1. Mg4STe3 (Pmn21), Au substituting for Mg (site 3 of 3), 1 in 16: DFT-PBEsol calculated widest gap near the Fermi level 1.762 eV, calculated gap between filled and empty levels 0.160 eV
2. Ga2Te5 (I4/m), Al substituting for Ga, 1 in 16: DFT-r2SCAN calculated widest gap near the Fermi level 1.306 eV, calculated gap between filled and empty levels 1.306 eV [experimental value: Ga2Te5 (I4/m): smallest direct gap 1.36 eV (film, optical absorption corrected for scattering)]
3. KVCl₆ (F-43m), substitutional molybdenum impurity at the vanadium site (Mo(V)), site fraction 1/4: DFT-r2SCAN calculated widest gap near the Fermi level 0.742 eV
4. ordered Sc₀.₈In₀.₂N (R-3m), neutral scandium vacancy (V(Sc)) (site 2 of 2), 30 atoms/cell: PBE0 calculated widest gap near the Fermi level 1.126 eV, calculated gap between filled and empty levels 0.000 eV, net spin moment of the cell 1 μB, largest spin moment on one atom 0.263 μB
5. Cu2CdSiS4 (Pmn21), Se substituting for S (site 1 of 3), 1 in 16: HSE12s calculated widest gap near the Fermi level 2.487 eV, calculated gap between filled and empty levels 2.487 eV [experimental value: undoped Cu2CdSiS4 (wurtz-stannite, Pmn21): band gap 2.45 eV (300 K, indirect)]
6. PbHfO₃ (P-1), substitutional nitrogen impurity at the oxygen site (N(O)) (next to 3 Hf), site fraction 1/18: DFT-HSE06 (remark: doubtful: a missing or small moment may come from starting with too little spin, or none) calculated widest gap near the Fermi level 2.833 eV, calculated gap between filled and empty levels 0.000 eV [experimental value: undoped PbHfO3 (perovskite, Pbam): band gap 3.4 eV (optical measurement)]
7. Fr2Se3 (Cc), neutral He interstitial, 30-atom cell: r²SCAN0 calculated widest gap near the Fermi level 2.563 eV, calculated gap between filled and empty levels 2.563 eV
8. MgSb2F8, neutral Sb vacancy in a sheet, 33-atom cell: N12 calculated widest gap near the Fermi level 4.037 eV, calculated gap between filled and empty levels 0.000 eV
9. ordered Mg₀.₁₂₅Cd₀.₈₇₅Te (R3m), substitutional antimony impurity at the tellurium site (Sb(Te)) (site 2 of 8), site fraction 1/24: DFT-r2SCAN (remark: doubtful) calculated widest gap near the Fermi level 0.975 eV
10. ordered Mo₀.₅W₀.₅O₃ (P4mm), substitutional vanadium impurity at the tungsten site, site fraction 1/4: DFT-HSE06 (remark: doubtful: the moment doesn't fit the electron count, so bands are partly filled on this k-mesh) calculated widest gap near the Fermi level 0.740 eV, calculated gap between filled and empty levels 0.000 eV, net spin moment of the cell 0.500 μB, largest spin moment on one atom 0.128 μB
11. ordered Ge₀.₅Si₀.₅O₂ (I-4), substitutional tin impurity at the germanium site (Sn(Ge)), site fraction 1/5: DD-RSH-CAM calculated widest gap near the Fermi level 9.437 eV, calculated gap between filled and empty levels 9.437 eV
12. Cu2B2S3Se (C2): revPBE0 calculated widest gap near the Fermi level 3.333 eV, calculated gap between filled and empty levels 3.333 eV